B20 GeRu (space group P2$_1$3), -3% uniaxial strain along [001], other dimensions held
functional: hybrid DFT (HSE06)
remark: doubtful
calculated smallest valence-to-conduction band gap at the same k-point: 0.587 eV
experiment: unstrained GeRu (B20 cubic, P213): band gap = 0.15 eV (ceramic, electrical resistivity)

Ge$_3$In$_2$K$_2$O$_{12}$Si (space group P1)
functional: hybrid DFT (HSE06)
calculated smallest valence-to-conduction band gap at the same k-point: 4.667 eV

Al$_4$C$_2$SSe (space group I$\bar{4}$)
functional: PBE0
calculated smallest valence-to-conduction band gap at the same k-point: 2.955 eV

As$_2$BeMgP$_2$Sn$_2$ (space group P1), +1% biaxial strain in the (001) plane
functional: TASK
calculated smallest valence-to-conduction band gap at the same k-point: 1.588 eV